Calculated properties

Task: estimate the r²SCAN result for TiRu3O8 (C2/m) (-1% uniaxial strain along [001]).
Answer: longest O–neighbour distance in the first coordination sphere 2.010 Å and average strain perpendicular to the loading direction 0.414 %

Task: estimate the GGA-PBEsol result for La3InC (Pm-3m) (remark: doubtful: it includes the strain energy of another functional's geometry).
Answer: ΔE_f -0.31 eV atom⁻¹

Task: estimate the PBE+D3(BJ) result for ordered WS0.25Se1.75 (#156) ((0001) plane strained biaxially by -2.4%).
Answer: E_strain 18.14 meV atom⁻¹ and mean in-plane stress (negative in compression) -6.383 GPa

Q: What does GGA-PBE give for AlNi (#166) ((0001) plane strained biaxially by +3%)?
A: The atomic volume is 13.2 Å^3/atom.
Measurements on unstrained AlNi (Pm-3m) find a volume of 11.96 Å³/atom (diffraction).

Q: What does DFT-LDA give for ordered HgGaSe1.5Te0.5 (#156) (remark: doubtful: it includes the strain energy of another functional's geometry)?
A: The ΔE_f is -0.20 eV atom⁻¹.

Task: estimate the PBE+D3(BJ) result for Sr2MgSn2O7 (#113) (remark: doubtful).
Answer: orientationally averaged effective hole mass (harmonic average) 4.881 m_e

Task: estimate the GGA-PBEsol result for ordered SrTi0.5Zr0.5O3 (#123).
Answer: atomic volume 13.0 Å^3/atom

Q: What does MACE-MPA-0 (machine-learned potential) give for NbTaCSi (#25)?
A: The lowest q = 0 optical phonon frequency ν_opt (minus sign if imaginary) is 70.35 cm⁻¹.

Task: estimate the RPBE result for 19H-silicon carbide.
Answer: calculated direct band gap 3.147 eV
Experiment gives SiC (cubic, F-43m) a smallest direct gap of 6.0 eV (300 K).

Task: estimate the optB88-vdW result for TaPI (#187) (+1.5% shear deformation between [11-20] and [1-100]).
Answer: electronic DOS in a window of about ±0.4 eV centered on the Fermi energy 0.582 states/eV per atom

Q: What does GGA-PBE give for ScInBN3 (#164)?
A: The electron effective mass is 0.30 m_e.

Task: estimate the GW (G0W0@PBE) result for ordered Hf0.25Ti0.25Zr0.5O2 (#121) ((001) plane strained biaxially by +1.5%).
Answer: calculated band gap 5.26 eV

Task: estimate the LDA (VWN) result for NiAs-type platinum monobismuthide.
Answer: electronic DOS in a window of about ±0.2 eV centered on the Fermi energy 0.465 states/eV per atom and mean carrier speed at the Fermi energy 9.166 10⁵ m/s

Task: estimate the PET-MAD-S 1.6 (machine-learned potential) result for Sc2Hf2Al3 (#191).
Answer: ΔE_f -0.37 eV atom⁻¹

Q: What does SevenNet-l3i5 (machine-learned potential) give for Ta3Nb4VN8 (#8) ((001) plane strained biaxially by -1.2%)?
A: The E_strain is 6.135 meV atom⁻¹ and the mean in-plane stress (negative in compression) is -7.673 GPa.

Task: estimate the GGA-PBEsol result for Ni4AgCuSn2 (#123) (+1% axial strain in the [100] direction).
Answer: atomic volume 13.5 Å^3/atom

Task: estimate the GGA-PBEsol result for MoFe (#67).
Answer: atomic volume 13.3 Å^3/atom

Task: estimate the DFT-LDA result for a two-dimensional structure of GeSSe (at the lattice parameters of SnSSe).
Answer: average nearest-neighbour interatomic distance 2.484 Å, thickness t measured between outermost atomic centres 2.890 Å and Ge-site bond length averaged over the 6 nearest neighbours 2.535 Å

Task: estimate the GGA-PBEsol result for Li2Au (I4/mcm).
Answer: atomic volume 17.5 Å^3/atom

Task: estimate the DFT-LDA result for TiV2NbO8 (#65) (remark: doubtful: it includes the strain energy of another functional's geometry).
Answer: ΔE_f -3.02 eV atom⁻¹

Q: What does GGA-PBEsol give for CoPd3 (#194) (external pressure of 4 GPa)?
A: The electronic DOS in a window of about ±0.2 eV centered on the Fermi energy is 1.366 states/eV per atom, the spin polarization around the Fermi energy is -72.84 %, the largest atomic spin magnetic moment is 2.055 Bohr magnetons and the relative enthalpy ΔH vs. the P4/mmm polymorph is -68.50 meV atom⁻¹.
Experimentally, CoPd3 (alloy, Fm-3m) at ambient pressure has an ordered moment of 2 μB (for Co, neutron diffuse scattering).

Q: What does GGA-PBEsol give for zinc selenide ((001) plane strained biaxially by +3.6%) (remark: without LO-TO splitting)?
A: The highest-frequency Γ mode without LO–TO splitting is 200 cm⁻¹.
Measurements on unstrained ZnSe (zinc blende, F-43m) find a highest zone-centre phonon of 205 cm⁻¹ (powder, 300 K, Raman scattering).

Q: What does r²SCAN give for Co3Pt (#221) (external pressure of 20 GPa)?
A: The electronic DOS in a window of about ±0.2 eV centered on the Fermi energy is 0.841 states/eV per atom, the mean carrier speed at the Fermi energy is 3.710 10⁵ m/s, the spin polarization around the Fermi energy is -69.49 % and the largest atomic spin magnetic moment is 2.014 Bohr magnetons.

Task: estimate the SevenNet-l3i5 (machine-learned potential) result for Ge2Si (#31).
Answer: elastic-constant Debye temperature T_D 339.1 K

Q: What does DFT-LDA give for MgZnO2 (R-3m) (-2% uniaxial strain along [0001])?
A: The calculated direct band gap is 2.352 eV.
Experiment gives MgZnO2 (alloy, P63mc) a band gap of 4.5 eV (film).

Q: What does GGA-PBE give for CuIrAl (#47) (remark: doubtful: it includes the strain energy of another functional's geometry)?
A: The ΔE_f is -0.27 eV atom⁻¹.

Task: estimate the GGA-PBE result for K2CdSe2O6 (#166) (remark: without LO-TO splitting).
Answer: highest-frequency Γ mode without LO–TO splitting 774 cm⁻¹

Task: estimate the GGA-PBE result for ideal β-cristobalite silica (+1.2% axial strain in the [001] direction).
Answer: calculated band gap 5.35 eV
Measurements on unstrained SiO2 (hexagonal, P3121) find a band gap of 8.9 eV (direct).

Q: What does DFT-LDA give for 2H-MoTe2 (P63/mmc) (-0.75% biaxial strain in the (0001) plane)?
A: The electron effective mass is 0.47 m_e.

Q: What does PET-OMAD-S (machine-learned potential) give for tantalum digermanide (#139) (at the lattice parameters of MoGe2)?
A: The lowest q = 0 optical phonon frequency ν_opt (minus sign if imaginary) is 194.0 cm⁻¹.

Q: What does SevenNet-0 (machine-learned potential) give for HfTiN2 (P4/mmm)?
A: The atomic volume is 10.7 Å^3/atom.

Q: What does AM05 give for BaNi2GeSn (I4mm) (+3% uniaxial strain along [110])?
A: The electronic DOS in a window of about ±0.2 eV centered on the Fermi energy is 0.667 states/eV per atom.